Task: estimate the PW91 result for a neutral P vacancy (V_P) in cubic Al3GaP4 (P-43m) (calculated in a cell of 32 atoms).
Answer: calculated widest gap near the Fermi level 1.081 eV and calculated gap between filled and empty levels 0.000 eV

Task: estimate the PBEsol result for rhombohedral Al7Te10 (R32).
Answer: calculated widest gap near the Fermi level 1.426 eV and calculated gap between filled and empty levels 1.426 eV

Q: What does PW91 give for trigonal Hf2N2S (P-3m1)?
A: The calculated widest gap near the Fermi level is 0.889 eV and the calculated gap between filled and empty levels is 0.889 eV.

Q: What does SCAN give for tetragonal GeSi2N4 (I-42d)?
A: The calculated widest gap near the Fermi level is 3.610 eV and the calculated gap between filled and empty levels is 3.610 eV.

Task: estimate the PBE0@PBE result for a neutral interstitial O atom (O_i) in wurtzite AlN (calculated in a cell of 48 atoms).
Answer: calculated widest gap near the Fermi level 6.164 eV and calculated gap between filled and empty levels 6.164 eV
In experiments on undoped AlN (wurtzite, P63mc), the band gap is 6.2 eV (300 K, direct).

Q: What does LDA give for triclinic Hf4TiS10 (P-1)?
A: The calculated widest gap near the Fermi level is 0.270 eV and the calculated gap between filled and empty levels is 0.270 eV.

Task: estimate the r2SCAN+rVV10 result for W incorporated on the Mo sublattice (W_Mo) in 2H-MoTe2 (P63/mmc) (doped at 1 in 8, biaxially strained by +2% in the (0001) plane).
Answer: calculated widest gap near the Fermi level 0.716 eV and calculated gap between filled and empty levels 0.716 eV
Experiment gives undoped MoTe2 (2H (alpha), P63/mmc) a band gap of 0.96 eV (77 K, scanning tunneling spectroscopy).

Task: estimate the LDA result for a neutral Ge vacancy (V_Ge) (site 2 of 2) in alpha-Ge3N4 (calculated in a cell of 28 atoms).
Answer: calculated widest gap near the Fermi level 1.288 eV and calculated gap between filled and empty levels 0.000 eV

Q: What does r2SCAN give for Si incorporated on the Ga sublattice (Si_Ga) (site 1 of 2) in monoclinic Ga2Se3 (8.33% Si doping)?
A: The calculated widest gap near the Fermi level is 1.257 eV and the calculated gap between filled and empty levels is 0.000 eV.
In experiments on undoped Ga2Se3 (β, Cc), the band gap is 1.98 eV (300 K, electrical).

Task: estimate the HSE06 result for a neutral native Tl interstitial (Tl_i) in tetragonal TlI (I4/mmm) (biaxial ε_∥ = +1% on (001), 32 atoms/cell).
Answer: calculated widest gap near the Fermi level 2.412 eV, calculated gap between filled and empty levels 0.000 eV and largest spin moment on one atom 0.091 μB
In the lab, undoped TlI (Cmcm) shows a band gap of 2.8 eV.

Q: What does PBEsol give for cubic Si16C15N (I-43m)?
A: The calculated widest gap near the Fermi level is 1.072 eV and the calculated gap between filled and empty levels is 0.000 eV.

Q: What does WC give for N substituting for C (site 1 of 6) in SnSi5C6 (P3m1) (1 in 18)?
A: The calculated widest gap near the Fermi level is 0.279 eV and the calculated gap between filled and empty levels is 0.000 eV.

Task: estimate the HSE06 result for rhombohedral AgCoO2 (R-3m).
Answer: calculated widest gap near the Fermi level 2.612 eV and calculated gap between filled and empty levels 2.612 eV

Task: estimate the HSE06 result for Sb substituting for Se (site 3 of 3) in InGa3Se3S (P3m1) (1 in 12) (remark: doubtful).
Answer: calculated widest gap near the Fermi level 0.745 eV, net spin moment of the cell 0.500 μB and largest spin moment on one atom 0.122 μB

Task: estimate the AM05 result for a neutral O vacancy (V_O) (next to 1 Al and 1 Nb) in tetragonal Ba2AlNbO6 (P4/mmm) (calculated in a cell of 30 atoms) (remark: doubtful: the moment doesn't fit the electron count, so bands are partly filled on this k-mesh).
Answer: calculated widest gap near the Fermi level 0.814 eV and calculated gap between filled and empty levels 0.000 eV

Q: What does r2SCAN give for a neutral Zn vacancy (V_Zn) in tetragonal HgZnTe2 (P-4m2) (calculated in a cell of 32 atoms)?
A: The calculated widest gap near the Fermi level is 0.665 eV and the calculated gap between filled and empty levels is 0.000 eV.

Q: What does r2SCAN give for rhombohedral MgHgSeTe (R3m)?
A: The calculated widest gap near the Fermi level is 0.658 eV and the calculated gap between filled and empty levels is 0.658 eV.

Task: estimate the r2SCAN+D3(BJ) result for SnMoS4 (P-6m2).
Answer: calculated widest gap near the Fermi level 0.228 eV and calculated gap between filled and empty levels 0.228 eV

Q: What does PBE+D3(BJ) give for a neutral Cd-on-Mg antisite (site 3 of 4) in Mg4CdSe5 (Cm) (30-atom cell)?
A: The calculated widest gap near the Fermi level is 1.804 eV and the calculated gap between filled and empty levels is 1.804 eV.

Q: What does HSE06 give for a neutral Te vacancy (V_Te) (next to 3 Bi) in a sheet of Bi3SbSe3Te3 (calculated in a cell of 20 atoms)?
A: The calculated widest gap near the Fermi level is 0.568 eV and the calculated gap between filled and empty levels is 0.391 eV.

Q: What does PBE give for Pb2MgSeTe2 (P3m1)?
A: The calculated widest gap near the Fermi level is 0.341 eV and the calculated gap between filled and empty levels is 0.341 eV.

Task: estimate the revPBE+D3(BJ) result for MgAl2S2Se2 (R-3m) (under -2.4% of biaxial strain in the (0001) plane (on the ordered crystal's own axes)).
Answer: calculated widest gap near the Fermi level 2.314 eV and calculated gap between filled and empty levels 2.314 eV

Task: estimate the PBE result for a neutral Li-on-Ta antisite defect (Li_Ta) in ferroelectric LiTaO3 (R3c) (calculated in a cell of 40 atoms) (remark: doubtful).
Answer: calculated widest gap near the Fermi level 2.959 eV
When undoped LiTaO3 (R3c) is measured, the optical gap is 4.64 eV (single crystal, optical absorption).

Task: estimate the PBE result for Bi substituting for Te in zinc-blende CdTe (F-43m) (1 in 16).
Answer: calculated widest gap near the Fermi level 0.316 eV and calculated gap between filled and empty levels 0.000 eV
When undoped CdTe (F-43m) is measured, the band gap is 1.44 eV (298 K).